Simulation summary

r²SCAN+rVV10 gives K2MgTe2 (110) (#72) a specific surface energy of 0.30 J/m².
r2SCAN gives Ag2CuSbS4 (#121) a magnetization M of 0.00 μB/atom.
strained cells' stresses (r²SCAN) predicts that wurtz-stannite Cu2HgSiS4 has a longitudinal modulus CL as entered in AMSET of 120 GPa.
r²SCANh gives Ag3Hg2In3Te8 (P-4) an E_form of -0.38 eV per atom.
PBE0 predicts that CaY2O4 (#227) (remark: without LO-TO splitting) has a highest optical phonon frequency at Γ of 565 cm⁻¹.
HSE06 with spin-orbit coupling where it matters predicts that Zn3SbI3 (#6) (carriers: both) has an electron effective mass of 0.24 m₀.
r2SCAN gives Ca2ZrF8 (#114) an average volume per atom of 13.6 Å^3/atom.
HSE06 gives Y2BeO4 (#62) a κph(300 K) along a from HSE06 Boltzmann transport calculations of 3.58 W/mK, a lattice thermal conductivity along the b axis at 300 K from the Boltzmann transport equation with HSE06 of 5.24 W/mK, a HSE06 lattice thermal conductivity κ_lat in the c direction at 300 K from the phonon Boltzmann equation of 3.64 W/mK, a thermal-conductivity-weighted median phonon mean free path at 300 K from HSE06 BTE calculations of 28.0 nm, an average lattice thermal conductivity without isotope scattering at 300 K from the Boltzmann transport equation using HSE06 of 4.16 W/mK and a fractional four-phonon scattering rate Γ4/Γ_tot of heat-carrying phonons at 300 K from the HSE06 Boltzmann transport equation (BTE) of 13.8 %.
Meep, on r²SCAN with the gap of HSE06 gives GdTeBr (#59) a wire-grid polarizer extinction ratio at 193 nm of 36.7 dB and a WGP transmission T (λ = 193 nm) of 28 %.
r2SCAN gives LiSn4Se8 (#216) a magnetization M of 0.00 μB/atom.
r2SCAN gives ilmenite-type cadmium metagermanate a largest principal value of the r2SCAN BTE lattice thermal conductivity tensor at 300 K of 9.61 W/mK and a r2SCAN gain in phonon thermal conductivity at 300 K with all elements monoisotopic of 1.67 %.
r2SCAN gives Mg2Sc3CrS8 (#166) an elastic shear modulus of 30 GPa and a Young's modulus (Y) of 79 GPa.
r2SCAN predicts that the (10-11) face of ZnS (zinc sulfide) (#160) has a specific surface energy of 0.62 J/m².
HSE06 predicts that HfS3 (hafnium trisulfide) (#11) has an assured hole density-of-states effective mass (HSE06) of 1.99 m₀ and an in-plane averaged mh* at the HSE06 level of 0.621 m₀.
r²SCAN+U gives the (10-17) face of tusionite (MnSn(BO3)2) a specific surface energy of 1.01 J/m².
r²SCANh gives BaCr2O6 (Cmcm) an average volume per atom of 14.3 Å^3/atom.
anisotropic Eliashberg theory in r²SCAN gives ScMgNb (#129) (spin-orbit: if heavy) a superconducting transition temperature from anisotropic Eliashberg theory in r2SCAN, including any correction for spin-orbit coupling of 2.8 K.
phonons alone in r²SCAN, at 300 K gives π-Mg3FeAl9Si5 a r2SCAN electron mean free path at 300 K, including any spin-orbit correction of 6.6 nm and a phonon-limited electrical resistivity at 300 K of 49.86 uOhm cm.
DD-r²SCANH with spin-orbit coupling predicts that Ti2Sn3O10 (#65) has a DD-r2SCANH minimum direct gap minus fundamental gap of 0.00 eV.
r²SCAN+rVV10 gives stannite CuZn2InSe4 (102) a specific surface energy of 0.57 J/m².
r2SCAN predicts that Lu3Sc (#194) has an E_form of 0.01 eV per atom.
r2SCAN gives Fe4CoB2P (#140) a magnetization M of 1.17 μB/atom. When Fe4CoB2P (alloy, tetragonal Cr5B3 type, I4/mcm) is measured, the saturation moment per atom is 0.8387 μB (5 K, SQUID magnetometry).
r²SCAN+U, for one domain at 0 K predicts that SrLaFeSnO6 (#4) has a magnitude of d33 along [001] of 0.0 pC/N.
r²SCAN+D4 predicts that IrSb2 (P-1) has a ρ0λ along the worst transport axis of 97.3 10⁻¹⁶ Ω m² and a maximum-to-median ratio of the three principal plasma frequencies of 1.21.